DFT results

Cs2Ge2Se5 (space group I-42m); r2SCAN+rVV10; shear modulus: 8 GPa; elastic modulus (E): 19 GPa
Sc<sub>2</sub>Se<sub>3</sub> (scandium selenide) (space group R-3m); r2SCAN+D4; shear modulus: 21 GPa; elastic modulus (E): 51 GPa
Sc<sub>3</sub>RuC<sub>4</sub> (scandium ruthenium carbide) (space group Immm); GGA-PBEsol; shear modulus: 121 GPa; elastic modulus (E): 301 GPa
Se7S2 (space group C2); r2SCAN+rVV10; shear modulus: 10 GPa; elastic modulus (E): 27 GPa
MgRhSb (magnesium rhodium antimonide) (space group F-43m); r2SCAN+rVV10; shear modulus: 38 GPa; elastic modulus (E): 102 GPa
Ba<sub>3</sub>In<sub>4</sub>O<sub>9</sub> (barium indium oxide) (space group R32); r²SCAN; shear modulus: 48 GPa; elastic modulus (E): 127 GPa
CsSm<sub>2</sub>AgSe<sub>4</sub> (cesium samarium silver selenide) (space group Cmcm); r²SCAN; shear modulus: 23 GPa; elastic modulus (E): 58 GPa
Hg<sub>2</sub>Nb<sub>2</sub>O<sub>7</sub> (mercury niobium oxide) (space group C2/c); r²SCAN; shear modulus: 43 GPa; elastic modulus (E): 107 GPa
Cs<sub>2</sub>LiGe<sub>3</sub>Sb (space group P2<sub>1</sub>3); r²SCAN; shear modulus: 11 GPa; elastic modulus (E): 26 GPa
Ru<sub>3</sub>BiSb<sub>5</sub> (ruthenium bismuth antimonide) (space group Pc); r2SCAN+rVV10; shear modulus: 86 GPa; elastic modulus (E): 209 GPa
HfTiCN (space group R3m); r²SCAN; shear modulus: 195 GPa; elastic modulus (E): 470 GPa
Hf2TaSi2 (space group P4/mbm); r²SCAN; shear modulus: 122 GPa; elastic modulus (E): 297 GPa
HgTe (space group Pnnm); r2SCAN+rVV10; shear modulus: 11 GPa; elastic modulus (E): 30 GPa [measured: HgTe (F-43m): shear modulus = 14.7 GPa, Young's modulus = 39.4 GPa (290 K, Hill average from single-crystal stiffnesses)]
HfPt5Al (space group P4/mmm); r²SCAN; shear modulus: 96 GPa; elastic modulus (E): 250 GPa
NaCaSb (space group P-62m); r2SCAN+rVV10; shear modulus: 26 GPa; elastic modulus (E): 63 GPa
wurtzite-stannite Li<sub>2</sub>CdGeS<sub>4</sub>; r2SCAN+rVV10; shear modulus: 18 GPa; elastic modulus (E): 47 GPa
columbite-type MgNb<sub>2</sub>O<sub>6</sub>; r²SCAN; shear modulus: 76 GPa; elastic modulus (E): 195 GPa
Ba<sub>8</sub>Ta<sub>15</sub>TcO<sub>47</sub>F (space group P1); r²SCAN; shear modulus: 38 GPa; elastic modulus (E): 101 GPa
CsZnScS<sub>3</sub> (cesium zinc scandium sulfide) (space group Cmcm); r2SCAN+rVV10; shear modulus: 26 GPa; elastic modulus (E): 63 GPa
Ba<sub>2</sub>Bi<sub>2</sub>O<sub>7</sub> (barium bismuth oxide) (space group R-3m); r2SCAN+rVV10; shear modulus: 57 GPa; elastic modulus (E): 146 GPa
ScZrCo<sub>2</sub>Si<sub>2</sub> (scandium zirconium cobalt silicide) (space group Pmc2<sub>1</sub>); r²SCAN; shear modulus: 92 GPa; elastic modulus (E): 229 GPa
Y<sub>3</sub>Ge<sub>5</sub>Br (space group I-4m2); r2SCAN+rVV10; shear modulus: 47 GPa; elastic modulus (E): 114 GPa
InGa3Sb3As (space group R3m); r2SCAN+rVV10; shear modulus: 33 GPa; elastic modulus (E): 83 GPa
intermetallic FeRu<sub>2</sub>Bi (space group Fm-3m); r²SCAN; shear modulus: 64 GPa; elastic modulus (E): 172 GPa
intermetallic PtCuAu<sub>6</sub> (space group Fm-3m); r²SCAN; shear modulus: 29 GPa; elastic modulus (E): 81 GPa
Ca3Si2B15 (space group Cmmm); r²SCAN; shear modulus: 78 GPa; elastic modulus (E): 196 GPa
Ba<sub>2</sub>B<sub>2</sub>O<sub>5</sub> (space group P2<sub>1</sub>/c); r²SCAN; shear modulus: 19 GPa; elastic modulus (E): 52 GPa
CdIn<sub>31</sub>P<sub>31</sub>Te (space group R3m); r2SCAN+rVV10; shear modulus: 33 GPa; elastic modulus (E): 85 GPa
intermetallic Ti<sub>9</sub>Nb<sub>9</sub>Zn<sub>17</sub>Ga<sub>37</sub> (space group Immm); r²SCAN; shear modulus: 67 GPa; elastic modulus (E): 171 GPa
Ag<sub>3</sub>VS<sub>4</sub> (silver vanadium sulfide) (space group P-43m); r²SCAN; shear modulus: 9 GPa; elastic modulus (E): 25 GPa
SrPdO<sub>3</sub> (strontium palladium oxide) (space group Pbca); r2SCAN+rVV10; shear modulus: 46 GPa; elastic modulus (E): 117 GPa
Fe<sub>9</sub>Te<sub>8</sub> (iron telluride) (space group P4mm); r²SCAN; shear modulus: 18 GPa; elastic modulus (E): 44 GPa